Simulation summary

compound  space group  functional  volume [Å3/atom]  lab value
triclinic GdIn11Ge6Te36  P1, #1  r2SCAN+rVV10  37.4  -
trigonal BiGeSbO6  P312, #149  DFT (r2SCAN)  12.7  -
monoclinic V5Te4  C2/m, #12  r2SCAN+rVV10  21.5  -
trigonal Ta2Zn2N  P-3m1, #164  DFT (r2SCAN)  13.9  -
triclinic Y18MnMo5O36  P-1, #2  r2SCAN+U  14.1  -
tetragonal CuRh2O4  -  r2SCAN+U  10.9  volume = 10.76 Å³/atom (295 K, diffraction)
rhombohedral NaCa3Hf4N8  R-3m, #166  DFT (r2SCAN)  12.9  -
Tl13Sb5O2  P-1  r2SCAN+rVV10  28.7  -
Cu4Al4TeS7  Pm  SCAN  19.2  -
Ni5OF8  Immm  r2SCAN+U  11.3  -
orthorhombic SrCa8Cu7F32  Pmmm, #47  r2SCAN+U  12.8  -
orthorhombic Mg8(TeO4)(SO4)7  Cmm2, #35  r2SCAN0  11.1  -
trigonal CuMg2ScO4  P-3m1, #164  DFT (r2SCAN)  12.2  -
tetragonal Ru4Zn2SnGe  P4/mmm, #123  r2SCAN+rVV10  14.0  -
monoclinic MgBe2(PO4)2  P2_1/c, #14  DFT (r2SCAN)  10.0  -
rhombohedral Ti9V15O56  R3, #146  r2SCAN+U  15.8  -
Ba3Ti2O7  I4/mmm  r2SCAN+U  14.3  -
tetragonal RaSr2Ge2Si2Se  I4cm, #108  r2SCAN+rVV10  28.9  -
tetragonal Ti3CrC4  I4/mmm, #139  DFT (r2SCAN)  9.8  -
triclinic GdSnMoI7O24  P1, #1  r2SCAN+rVV10  15.4  -
orthorhombic Cs6Ag3Ta2SbTe12  Fddd, #70  r2SCAN+rVV10  40.0  -
monoclinic ZrBi3  P2_1/m, #11  r2SCAN+D4  29.0  -
tetragonal CdBe3Se4  I-42m, #121  r2SCAN+rVV10  19.5  -
orthorhombic Ti4Nb2AgHg  Pmmm, #47  r2SCAN+rVV10  17.2  -